Calculated properties

Crystal & Symmetry & System & Theory & Remark & Volume [Å³ per atom] & experiment \\
\hline
Zr3Ag & Pm-3m & - & PBEsol & - & 20.5 & Zr3Ag (P4/mmm): volume 20.78 Å³/atom (diffraction) \\
TaWS4 & P-6m2 & (0001)-plane biaxial strain: -1.5% & PBE+D3(BJ) & - & 17.6 & - \\
Cs2KInI6 & Fm-3m & - & PBEsol & - & 46.8 & - \\
Al4P2AsSb & P-42m & - & LDA & - & 22.5 & - \\
cubic Laves phase yttrium dialuminide & - & - & PBEsol & - & 19.8 & - \\
Pd5NiGe3 & Amm2 & +3.6% strain applied along the [010] axis & MACE-MPA-0 (machine-learned potential) & - & 15.0 & - \\
ordered In0.8Ga0.2Sb & I-4m2 & - & PET-OMAD-S (machine-learned potential) & - & 33.4 & - \\
RuCoSi2 & P4/mmm & at 6 GPa & MACE-MPA-0 (machine-learned potential) & - & 11.4 & - \\
In3Ga4P7 & R3m & (0001)-plane biaxial strain: -4.5% & PET-OMat-S (machine-learned potential) & - & 21.7 & - \\
ordered Mg0.5Zn0.5O & P3m1 & P3m1 ordering, 33% unlike pairs & rigid-ion Morse (force field) & - & 11.8 & - \\
YNi4B & P6/mmm & - & PBEsol & - & 12.0 & - \\
InGa3AlSb5 & Imm2 & +2.4% biaxial strain in the (001) plane & PBE+D4 & - & 31.0 & - \\
delta-molybdenum mononitride & P63mc & (0001)-plane biaxial strain: -1% & PBEsol & - & 9.7 & unstrained MoN (P63mc): volume 10.01 Å³/atom (diffraction) \\
VMn2Al & Pm-3m & - & PBE & doubtful & 12.3 & - \\
TlCu4Se3 & P4/mmm & - & PBE & - & 20.1 & - \\
SrMnFeF7 & C2 & - & PBE+U & - & 14.0 & - \\
gallium bismuthide & Pm-3m & - & MACE-MPA-0 (machine-learned potential) & - & 25.6 & - \\
AuGaAlP3 & P3m1 & - & PBE & - & 21.4 & - \\
Pb2SrInO6 & Fm-3m & - & SevenNet-l3i5 (machine-learned potential) & - & 17.1 & - \\
titanium aluminide & P-6m2 & - & MACE-MPA-0 (machine-learned potential) & - & 16.5 & - \\
Ba2MgB6O12 & R-3 & at 4.5 GPa & PBE & - & 11.2 & Ba2MgB6O12 (R-3) at ambient pressure: volume 11.57 Å³/atom (293 K, diffraction) \\
cubic boron arsenide & F-43m & - & PET-OMat-S (machine-learned potential) & - & 14.0 & volume 13.63 Å³/atom (diffraction) \\
Si2CGe & Pmn21 & (001)-plane biaxial strain: +0.75% & GFN1-xTB (tight binding) & - & 16.3 & - \\
alpha-yttrium & - & - & TPSS & - & 32.4 & volume 33.01 Å³/atom (diffraction) \\